Compound & Symmetry & Theory & Theoretical band gap [eV] & measured \\
\hline
AlN & F-43m & GW (G0W0@r2SCAN) & 5.3 & band gap = 5.34 eV (zincblende) \\
MgZnS2 & P-4m2 & HSE06 & 3.9 & - \\
BiMnInO5 & Pbam & r2SCAN+U & 1.4 & - \\
InF3 & R-3c & HSE06 & 6.3 & band gap = 8.2 eV \\
BZT (Ba3ZnTa2O9) & - & HSE06 & 5.0 & - \\
Rb5AgI4 & I4/mmm & HSE06 & 2.2 & - \\
Ti2V2O7 & P-1 & HSE06 & 2.4 & - \\
ScNiBC & P4/nmm & PBEsol & 0.0 & - \\
La2HfO5 & Pnma & HSE06 & 5.3 & - \\
Li5AsSe4Br2 & Amm2 & DD-RSH-CAM with spin-orbit coupling & 2.9 & - \\
RbCO2N5 & Cc & HSE06 & 4.2 & - \\
Ag2TeSe2 & C2/m & r2SCAN+rVV10 & 0.0 & - \\
Ba2Sn3O8 & C2/m & r2SCAN0 & 5.1 & - \\
tetragonal PbVO3 & - & HSE06 & 3.2 & - \\
Ba2YMn3O7 & Pmmm & r²SCAN & 0.0 & - \\
Be2Si2As3P & C2 & DD-r2SCANH with spin-orbit coupling & 1.7 & - \\
ZnBe2Se3 & Cc & r2SCAN+rVV10 & 3.0 & - \\
SrCu2O2 & I41/amd & HSE06 & 3.2 & band gap = 3.3 eV (tetragonal, direct) \\
Al2Se3 & Cc & HSE06 & 2.9 & band gap = 3.1 eV \\
Sr3Ga2N4 & Pnna & r²SCAN & 2.1 & - \\
Mg3ZnO4 & I4/mmm & HSE06 & 4.5 & - \\
Cd4BeTe5 & I-4 & HSE06 & 1.9 & - \\
CaTa2O6 & Pnma & an optimally tuned hybrid with spin-orbit coupling & 5.7 & CaTa2O6 (phase not stated): band gap = 4.0 eV \\
Rb2Sn2S3 & I213 & HSE06 & 1.6 & - \\